DFT results

Gd3RbK2S6 [C2/m] by r²SCAN → formation energy -2.15 eV per atom
alpha-ZnP2 [P43212], -2.25% [001] uniaxial strain by r²SCAN → calculated band gap 1.54 eV; vs expt.: unstrained ZnP2 (P41212): band gap 2.21 eV (optical spectra)
Zn3Ir [I4/mmm], on the lattice of Zn3Al by HSE06 (remark: without LO-TO splitting) → highest zone-center phonon 160 cm⁻¹
SnZr3O8 [P-43m] by PBEsol → calculated band gap 3.99 eV
Cu3AsTe4 [I-42m], -1% uniaxial strain along [100] by HISS → density of states within about 0.2 eV of the Fermi level 0.088 states/eV per atom
SnRuZr [P-62m] by PET-OMat-S (machine-learned potential) → volume 19.1 Å³ per atom
Si3C [P3m1], at 5 GPa by r²SCAN → resistivity times mean free path, ρλ (in the basal plane) 19.49 10⁻¹⁶ Ω m², resistivity times mean free path, ρλ (along c) 42.28 10⁻¹⁶ Ω m²
N2H8AtCl [F-43m] by HSE06 → calculated band gap 4.61 eV
IrPt3Si2 [P-4m2] by PET-MAD-S 1.6 (machine-learned potential) → bulk modulus 214 GPa
In2WTi3 [P4/mmm] by r²SCAN → density 8.587 g/cm³, mean distance to the nearest neighbour 2.823 Å, lattice constant a 3.266 Å, lattice constant c 10.10 Å, mean distance from the W site to its 8 nearest neighbours 2.710 Å
NbTaAsN [Pmm2] by PBEsol (remark: without LO-TO splitting) → highest zone-center phonon 514 cm⁻¹
LaPdSi [P-6m2], +1.2% uniaxial strain along [1-100] by PBEsol (remark: without LO-TO splitting) → highest zone-center phonon 304 cm⁻¹